Computed values

When Co2IrAl3 (P4/mmm, no. 123) is calculated with TPSS, the mean density of states in a window of roughly ±0.2 eV centred on EF is 0.312 states/eV per atom, the spin polarization near EF is 47.36 % and the maximum spin magnetic moment on a single atom is 0.297 μ_B.
When Ag2TlBSe4 (I-4, no. 82) is calculated with MACE-MPA-0 (machine-learned potential) (remark: without LO-TO splitting), the highest Γ-point phonon frequency is 481 cm-1.
When KTl2InBr4 (P2/m, no. 10) is calculated with GGA-PBEsol, the Hill-averaged shear modulus GH is 7.21 GPa, the polycrystalline Young's modulus (Hill) is 19.26 GPa, the Poisson's ratio (Hill) is 0.335, the polycrystalline longitudinal elastic wave velocity vl is 2.358 km s⁻¹ and the polycrystalline transverse sound velocity is 1.174 km s⁻¹.
We ran PBEsol+DMFT on LaMo2Si2C (P4/mmm, no. 123) and found that its computed band gap is 0.00 eV.
We ran rVV10 on InSbGeTe4 (R3m, no. 160) (+2% biaxial strain parallel to (0001), zero out-of-plane strain) (remark: without LO-TO splitting) and found that its highest Γ-point phonon frequency is 149 cm-1.
When AgPt2Zn (I-4m2) is calculated with GGA-PBEsol, the C13 is 179.0 GPa, the C33 is 234.1 GPa, the C44 is 74.04 GPa, the free-carrier plasma energy averaged over all directions is 5.240 eV, the unscreened plasma energy in the basal plane is 4.810 eV and the c-axis unscreened plasma energy is 6.008 eV.
We ran revPBE0 on ordered Zn0.75Cd0.25S0.25Se0.25Te0.5 (Cm, no. 8) and found that its computed band gap is 2.34 eV.
When Y2TiAlC (P4/mmm, no. 123) is calculated with SCAN+rVV10, the computed band gap is 0.00 eV.
We ran MS1 on LiMgN (F-43m) and found that its computed band gap is 2.89 eV. In experiments on LiMgN (alloy, Fm-3m), the band gap is 3.2 eV (photoacoustic spectroscopy).
We ran LAK on NbGe (P213, no. 198) and found that its mean density of states in a window of roughly ±0.2 eV centred on EF is 0.364 states/eV per atom.
When LiTaN2 (R-3m) is calculated with SevenNet-0 (machine-learned potential), the compression modulus is 106 GPa.
When hexagonal Mg3BN3 (-0.5% (11-20) biaxial strain) is calculated with r2SCAN+rVV10, the computed band gap is 1.75 eV.
When SrPd (R-3m, no. 166) (lattice parameters set to SrCu values) is calculated with GGA-PBEsol (remark: without LO-TO splitting), the highest Γ-point phonon frequency is 274 cm-1.
When ZrTi5C6 (P-3m1, no. 164) is calculated with HSE, the computed band gap is 0.00 eV.
We ran PET-OMat-S (machine-learned potential) on TiMo3 (Immm, no. 71) and found that its mean atomic volume is 15.7 Å3/atom.
When ordered Sc0.5Al0.5N (P-4m2, no. 115) (+2% biaxial strain parallel to (001), zero out-of-plane strain) is calculated with HSE, the computed minimum direct energy gap is 4.143 eV.
We ran OFR2 on MnNi2 (Fd-3m, no. 227) (remark: not the ground state) and found that its total magnetic moment per atom is 1.67 μB/atom.
When Al7As2Sb5 (R3m, no. 160) is calculated with MS-B86bl (remark: doubtful: it includes the strain energy of another functional's geometry), the ΔHf is -0.25 eV per atom.
We ran r²SCAN on ordered Al0.25Sc0.25In0.5N (P2/m, no. 10) (remark: without LO-TO splitting) and found that its highest Γ-point phonon frequency is 659 cm-1.
We ran r²SCAN on Sr2PtZn (Amm2) and found that its e-ph coupling constant is 0.243 and its electron mean free path at 300 K is 10.44 nm.
We ran optB86b-vdW on ZnNiP (P4/nmm, no. 129) and found that its mean density of states in a window of roughly ±0.2 eV centred on EF is 0.426 states/eV per atom.
We ran WC on Cs2TiCl6 (P-3m1, no. 164) and found that its computed minimum direct energy gap is 2.252 eV.
We ran HSE on Ag2Cu (P63/mmc, no. 194) (lattice parameters set to Pt2Cu values) and found that its mean density of states in a window of roughly ±0.2 eV centred on EF is 0.214 states/eV per atom.
When Zr3In2Si (P4/mmm, no. 123) is calculated with GGA-PBEsol, the lowest zone-center optical phonon frequency (negative if imaginary) is 63.45 cm-1.
When Sc4GaB3O12 (P-1, no. 2) is calculated with TM, the ΔHf is -2.65 eV per atom.
We ran DFT-LDA on V4InSiC2 (P-6m2) (on the lattice of V4InGaC2) and found that its mean density of states in a window of roughly ±0.2 eV centred on EF is 0.643 states/eV per atom.
We ran r2SCAN+D3(BJ) on ordered TiS0.5Se1.5 (Pm, no. 6) (-1.5% strain applied along the [100] axis) and found that its mean density of states in a window of roughly ±0.2 eV centred on EF is 0.188 states/eV per atom, its ΔE vs. the undeformed cell is 0.654 meV per atom and its uniaxial stress (tension positive) is -0.615 GPa.
When Y3CuS6 (P-1) is calculated with r²SCAN, the ΔHf is -1.78 eV per atom.
We ran r²SCAN on ordered In0.5Ga0.5P (P-4m2, no. 115) (3/3 superlattice) and found that its mean atomic volume is 22.9 Å3/atom.
When WTaSi2 (P-6m2, no. 187) (lattice parameters set to WMoSi2 values) is calculated with r²SCAN, the ρ0λ within the basal plane is 10.60 10⁻¹⁶ Ω m² and the ρ0λ along c is 10.29 10⁻¹⁶ Ω m².
When ordered Zn0.2Mg0.8Se0.4Te0.6 (I-4m2, no. 119) is calculated with r²SCAN, the reciprocal of the direction-averaged inverse hole effective mass is 0.537 m_e.
When TiPt5P (P4/mmm) (+0.75% shear strain between [110] and [001]) is calculated with HSE (remark: without LO-TO splitting), the highest Γ-point phonon frequency is 353 cm-1.